Simulation summary

Crystal & Space group & Case & Theory & Remark & Result & experiment \\
\hline
BaO$_{6}$SrTi$_{2}$ & P4mm & - & GGA-PBEsol & doubtful & hole effective mass m$_{h}$* harmonically averaged over directions 1.181 m_e & - \\
antiperovskite Sc3AlC & Pm-3m & - & MACE-MPA-0 (machine-learned potential) & - & volume 18.2 Å3/atom & - \\
cubic perovskite AlO$_{3}$Y & - & - & r²SCAN & - & lattice parameter a 3.681 Å; D$_{calc}$ 5.456 g cm⁻³; average nearest-neighbor distance 1.993 Å; d$_{min}$(Y–first shell) 2.603 Å; maximum distance from Y to its first-shell neighbors 2.603 Å & AlO3Y (orthorhombic perovskite, Pnma): density 5.35 g/cm³ \\
InN$_{3}$Y$_{2}$ & P$\bar{3}$m1 & under uniaxial strain of +1% in the [0001] direction & PET-OMAD-S (machine-learned potential) & - & strain energy 1.072 meV per atom; σ (uniaxial, tension positive) 2.570 GPa & - \\
NiSi & Pmmn & at 8 GPa & GFN1-xTB (tight binding) & doubtful: it relaxed to a cell whose proportions differ from the given one's by over 8%; without LO-TO splitting & ω$_{max}$(Γ) 355 cm^-1 & NiSi (Pnma): highest zone-centre phonon 398 cm⁻¹ (film, Raman scattering at room temperature) \\
ordered Hf$_{0.5}$Zr$_{0.5}$N & Amm2 & - & GGA-PBEsol & - & DOS within ~0.4 eV of E$_{F}$ 0.250 states/eV per atom & - \\
O$_{3}$SrZr & Pnma & - & HSEsol & - & calculated smallest valence-to-conduction band gap at the same k-point 5.352 eV & - \\
C$_{2}$SiTi & P3m1 & biaxially strained by +1% in the (0001) plane & HSE06+D3(BJ) & - & calculated bandgap 1.96 eV & - \\